[r²SCAN] RbScHBP2O9 (space group P-1, triclinic): volume = 12.4 Å³ per atom [experimental value: volume 12.35 Å³/atom (293 K, diffraction)]
[r²SCAN] Ca2Ge3O8 (space group C2/m, monoclinic): volume = 11.7 Å³ per atom
[r²SCAN] In2Ti2O7 (space group Pnma): volume = 11.2 Å³ per atom
[r2SCAN+rVV10] Sn2Sb2Te4S (space group P-3m1, trigonal): volume = 31.1 Å³ per atom
[r²SCAN] Sr2RhO4 (space group I4/mmm, tetragonal): volume = 13.7 Å³ per atom
[r²SCAN] Y4NiRh3 (space group Pmmm, orthorhombic): volume = 19.8 Å³ per atom
[r²SCAN] Hf4AlP (space group I422, tetragonal): volume = 18.8 Å³ per atom
[r2SCAN+rVV10] YMg4Pd (space group Pmma, orthorhombic): volume = 22.2 Å³ per atom
[r²SCAN] hafnon (HfSiO4): volume = 10.8 Å³ per atom [experimental value: volume 10.73 Å³/atom (diffraction)]
[r2SCAN+U] LuMoO4 (space group C2/c, monoclinic): volume = 11.7 Å³ per atom
[r2SCAN+rVV10] CuSiSbTe (space group R3m): volume = 25.9 Å³ per atom
[r2SCAN+rVV10] KPt2S3 (space group R-3m, rhombohedral): volume = 22.5 Å³ per atom [experimental value: volume 22.63 Å³/atom (diffraction)]
[r²SCAN] Fe7Rh (space group Im-3m, cubic): volume = 12.2 Å³ per atom
[r²SCAN] Pd2CdAl (space group P4/mmm): volume = 15.6 Å³ per atom
[r²SCAN] CuInOS (space group C2/m, monoclinic): volume = 18.1 Å³ per atom
[r²SCAN] Pr6SiN4 (space group Cmcm, orthorhombic): volume = 20.7 Å³ per atom